Simulation summary

Formula & Symmetry & Case & experimental value & Theory & Cell volume per atom [Å³ per atom] \\
\hline
HfZrCoNi & Amm2 & (001)-plane biaxial strain: +1% & - & HSE06 & 16 \\
NaPdPS4 & I4/mcm & - & volume 23.33 Å³/atom (diffraction) & HSE06 & 25 \\
CuZn$_3$Te$_4$ & P$\bar{4}$3m & (110)-plane biaxial strain: -2% & - & LDA & 26 \\
TaCu$_2$In & Fm$\bar{3}$m & (110)-plane biaxial strain: +3% & - & PET-OMat-S (machine-learned potential) & 16 \\
zinc-blende SiGe & - & +1% uniaxial deformation along [110] & - & PBEsol & 21 \\
WMoS$_3$Se & P3m1 & at 2 GPa & - & r2SCAN+D3(BJ) & 18 \\
rock-salt HfN & Fm-3m & +2.4% uniaxial strain along [111] & unstrained HfN (Fm-3m): volume 11.53 Å³/atom (diffraction) & OFR2 & 11 \\
MgCa$_2$S$_3$ & Immm & - & - & r2SCAN & 21 \\
BaMg2AuAg & Fmm2 & - & - & r2SCAN & 26 \\
GaAl$_5$As$_5$Sb & P3m1 & - & - & r2SCAN & 24 \\
CsK2Sb & Fm-3m & -2% biaxial strain in the (001) plane & - & r2SCAN & 40 \\
BaScSb & P4/nmm & - & - & vdW-DF3-opt1 & 32 \\
In$_3$Al$_3$P$_2$Sb$_4$ & P3m1 & - & - & optB88-vdW & 30 \\
WC-type ZrSe & - & - & - & rev-vdW-DF2 & 20 \\
BaSr & Fd$\bar{3}$m & - & - & HISS+SOC & 63 \\
BaCdAu$_2$Ga & I$\bar{4}$m2 & - & - & HSE12 & 25 \\
Lu$_3$C$_2$ & P$\bar{3}$m1 & - & - & rev-vdW-DF2 & 19 \\
CsRbO$_2$Cl & Cm & - & - & HSE06 & 30 \\
FrScTe$_2$ & P6$_3$/mmc & - & - & r2SCAN & 37 \\
Si$_4$CGe$_3$ & P$\bar{4}$m2 & - & - & r2SCAN+rVV10+SOC & 18 \\
Mg$_5$CdS$_3$Se$_3$ & Pmm2 & - & - & PBEsol+D3(BJ) & 19 \\
Ge$_3$P$_4$ & P$\bar{4}$3m & - & - & r2SCAN+D3(BJ) & 20 \\
MgCd4S3Te2 & I-4m2 & - & - & PBEsol & 28 \\
CsTlZrF$_6$ & P312 & - & - & PET-MAD-S 1.6 (machine-learned potential) & 23 \\